Calculated properties

crystal & space group & system & experiment & method & result \\
\hline
Gd$_3$WB$_7$ & No. 63 & - & - & PBE+U & largest atomic spin magnetic moment 6.940 μB \\
CSi$_7$ & No. 121 & - & - & DFT (r2SCAN) & elastic stiffness c33 202.0 GPa; elastic stiffness c44 102.6 GPa; Voigt-Reuss-Hill Poisson ratio ν$_{VRH}$ 0.208; calculated Vickers hardness (empirical relation) 12.85 GPa; longitudinal sound velocity v$_l$ (polycrystalline) 9.554 km/s; speed of sound (shear waves, polycrystal) 5.802 km/s \\
NaRb$_3$H$_4$ & No. 5 & - & - & DFT (PBE) & energy per atom referenced to the Pmmm atomic arrangement -6.801 meV atom⁻¹ \\
Sn$_2$F$_3$I & No. 63 & -0.5% uniaxial strain along [100] & unstrained Sn2F3I (Cmcm): volume = 22.97 Å³/atom (diffraction) & DFT (PBEsol) & average volume per atom 21.7 Å³ per atom \\